DFT results

Mg2Pd4AuBi in R-3m, (11-20) surface, 9.1 Å film
functional: HSE12s
calculated band gap: 0.00 eV

Cd4AsSe2I in I-42m
functional: HISS
calculated band gap: 1.54 eV

ScZr2Zn5 in I4/mmm, (100) surface, 11.1 Å film
functional: DFT-LDA
calculated band gap: 0.00 eV

DyNi2Ge2 in I4/mmm
functional: PBEsol+DMFT
remark: 4f levels left out
calculated band gap: 0.00 eV

Rh2In2Sn, (10-10) film, about 8 Å thick (on the ordered crystal's own axes), with Pb for the outermost In
functional: HSEsol+SOC
calculated band gap: 0.00 eV

Pb2SeTe in C2/m, (010) surface, 17.8 Å film
functional: DFT-LDA
calculated band gap: 0.70 eV
measured: bulk PbSe0.5Te0.5 (alloy, Fm-3m): band gap = 0.3 eV (300 K, optical gap)

CaNi2 in P63/mmc, (10-10) surface, 8.6 Å film
functional: r2SCAN meta-GGA
calculated band gap: 0.00 eV
measured: bulk CaNi2 (Fd-3m): band gap = 0 eV (a metal, no gap)

AgCdInSe3 in Cm
functional: HSE06 hybrid DFT
calculated band gap: 0.74 eV

Ti2Ru in Cmcm, (001) surface, 11.0 Å film
functional: r2SCAN+SOC
calculated band gap: 0.00 eV

ZnTe in P6422, (11-20) surface, 11.4 Å film
functional: HISS
calculated band gap: 1.43 eV
measured: bulk ZnTe (phase not stated): band gap = 2.26 eV (300 K, direct; zincblende and wurtzite not distinguished)

Y2Ge3N4O3 in P-421m
functional: GW (G₀W₀@r2SCAN)
calculated band gap: 3.86 eV

rock-salt NpS, (001) surface, 5.4 Å film
functional: MVS
calculated band gap: 0.00 eV

CsO4Br in I41/amd, (001) surface, 7.4 Å film
functional: BLYP
calculated band gap: 3.92 eV

Pd2NiAu in P4/mmm, (110) surface, 7.9 Å film
functional: HSE12
calculated band gap: 0.00 eV

CsRbTlSb in Imm2, (010) surface, 6.2 Å film
functional: HSE06 hybrid DFT
calculated band gap: 0.57 eV

K5AuO2Te in P4/mmm
functional: HSE06 hybrid DFT
calculated band gap: 2.47 eV

TaNbP2 in Pc
functional: DFT-LDA
calculated band gap: 0.00 eV

Ca2Hf3O8 in C2/m
functional: HSE06 hybrid DFT
calculated band gap: 5.87 eV

EuGa2Al2 in I4/mmm, (100) surface, 6.3 Å film
functional: r2SCAN meta-GGA
calculated band gap: 0.00 eV

ScRhAu2 in I4/mmm, (100) surface, 9.7 Å film
functional: HSE12
calculated band gap: 0.00 eV

Ag7In3 in C2/m, (110) surface, 8.1 Å film
functional: HSE06 hybrid DFT
calculated band gap: 0.00 eV

LaRhGe2 in Cmcm
functional: HISS
calculated band gap: 0.00 eV

HgZn4Te5 in I-4m2, (100) surface, 6.5 Å film
functional: HSE06 hybrid DFT
calculated band gap: 2.09 eV

HfTa2Rh3Zn6 in Cmm2
functional: r2SCAN+SOC
calculated band gap: 0.00 eV

LaAg2Si2 in I4/mmm, (100) surface, 6.4 Å film
functional: SCAN+rVV10
calculated band gap: 0.00 eV

RuRh4Al5 in P4/mmm, (101) surface, 11.7 Å film
functional: r2SCAN+SOC
calculated band gap: 0.00 eV

Cr4InAlC2 in P-6m2, (11-20) surface, 7.2 Å film
functional: BEEF-vdW
remark: doubtful
calculated band gap: 0.00 eV

MgCu2SiS2TeSe in Cm
functional: r2SCAN meta-GGA
calculated band gap: 1.40 eV

wolframite-type MgMoO4 in P2/c, (010) surface, 17.1 Å film
functional: r2SCAN+D3(BJ)-ATM
calculated band gap: 3.03 eV
measured: bulk MgMoO4 (C2/m): band gap = 4.97 eV (single crystal, optical absorption edge)

Ta3Mo4 in R-3m
functional: HSE06 hybrid DFT
calculated band gap: 0.00 eV

Ca6Sn2O in Fm-3m, (111) surface, 5.6 Å film
functional: PBEsol+D3(BJ)
calculated band gap: 0.00 eV

InAl3N4 in R3m, (11-20) surface, 4.8 Å film
functional: DFT-LDA
calculated band gap: 0.85 eV